[HSE06] monoclinic SnSi3 (space group Cm, no. 8), +3% (001) biaxial strain, out-of-plane dimension fixed (remark: without LO-TO splitting): highest zone-center phonon frequency = 463 cm-1
[r2SCAN+rVV10] PdSe2 (space group P21/c), -2% biaxial strain in the (001) plane (remark: without LO-TO splitting): highest zone-center phonon frequency = 262 cm-1; vs measured: unstrained PdSe2 (orthorhombic puckered pentagonal layered, Pbca): highest zone-centre phonon = 271.5 cm⁻¹ (300 K, Raman)
[r2SCAN] Y2NiGe (space group Amm2) (remark: without LO-TO splitting): highest zone-center phonon frequency = 205 cm-1
[PBEsol] monoclinic Y6P3TeSe2 (space group C2/m, no. 12), in the Sc6P3TeSe2 lattice (remark: without LO-TO splitting): highest zone-center phonon frequency = 410 cm-1
[HSE06] monoclinic SnSi7 (space group Cm, no. 8), +1.6% (001) biaxial strain, out-of-plane dimension fixed (remark: without LO-TO splitting): highest zone-center phonon frequency = 498 cm-1
[r2SCAN+rVV10] VTe2 (space group P-3m1) (remark: without LO-TO splitting): highest zone-center phonon frequency = 262 cm-1
[PBEsol] MgSO4 (space group I-4) (remark: without LO-TO splitting): highest zone-center phonon frequency = 1130 cm-1; vs measured: MgSO4 (Pnma): highest zone-centre phonon = 1256 cm⁻¹ (powder, Raman spectroscopy)
[BEEF-vdW] tetragonal AgCu5 (space group P4/mmm, no. 123), pressurized to 10 GPa (remark: without LO-TO splitting): highest zone-center phonon frequency = 259 cm-1
[HSE06] omega-Ta (space group P6/mmm, no. 191) (remark: without LO-TO splitting): highest zone-center phonon frequency = 155 cm-1
[EAM (force field)] Zr2Co (space group I4/mcm) (remark: doubtful: it relaxed to a cell whose proportions differ from the given one's by over 8%; without LO-TO splitting): highest zone-center phonon frequency = 267 cm-1
[PBEsol] tetragonal ScGaN2 (space group P4/nmm, no. 129) (remark: without LO-TO splitting): highest zone-center phonon frequency = 715 cm-1
[r2SCAN] tetragonal BaMgZrSe4 (space group P4/nbm, no. 125), +2.4% (001) biaxial strain, out-of-plane dimension fixed (remark: without LO-TO splitting): highest zone-center phonon frequency = 334 cm-1
[HSE06] cubic TiRh7 (space group Fm-3m, no. 225), +3% (001) biaxial strain, out-of-plane dimension fixed (remark: without LO-TO splitting): highest zone-center phonon frequency = 227 cm-1
[r2SCAN] tetragonal La2Rh4NiPdB2 (space group I4/mmm, no. 139), ε_[001] = -3%, uniaxial (remark: without LO-TO splitting): highest zone-center phonon frequency = 653 cm-1
[rev-vdW-DF2] coloradoite (HgTe) (remark: without LO-TO splitting): highest zone-center phonon frequency = 104 cm-1; vs measured: HgTe (zinc blende, F-43m): highest zone-centre phonon = 116 cm⁻¹ (film, 1.5 K, resonant Raman scattering)
[r2SCAN+D3(BJ)] Ba3SiS5 (space group I4/mcm) (remark: without LO-TO splitting): highest zone-center phonon frequency = 548 cm-1
[r2SCAN] trigonal Cd4HgZnS6 (space group P3m1, no. 156) (remark: without LO-TO splitting): highest zone-center phonon frequency = 323 cm-1
[PET-OMat-S (machine-learned potential)] Cs2MoF5 (space group P4/mmm) (remark: not the ground state; without LO-TO splitting): highest zone-center phonon frequency = 499 cm-1
[r2SCAN+D3(BJ)] orthorhombic perovskite YInO3 (remark: without LO-TO splitting): highest zone-center phonon frequency = 636 cm-1; vs measured: YInO3 (P63cm): highest zone-centre phonon = 611 cm⁻¹ (powder, 295 K, Raman)
[r2SCAN] trigonal Zn4S3Se (space group P3m1, no. 156) (remark: without LO-TO splitting): highest zone-center phonon frequency = 337 cm-1
[r2SCAN] tetragonal In5N4As (space group I-4m2, no. 119) (remark: without LO-TO splitting): highest zone-center phonon frequency = 528 cm-1
[PET-OMat-S (machine-learned potential)] Sn3Si11 (space group I-4m2) (remark: without LO-TO splitting): highest zone-center phonon frequency = 467 cm-1
[PBEsol] CaLa2SnO6 (space group R3) (remark: without LO-TO splitting): highest zone-center phonon frequency = 611 cm-1
[rVV10] α-N (space group Pa-3, no. 205), pressurized to 4.5 GPa (remark: without LO-TO splitting): highest zone-center phonon frequency = 2383 cm-1; vs measured: N2 (Pa-3) at ambient pressure: highest zone-centre phonon = 2328 cm⁻¹ (Raman)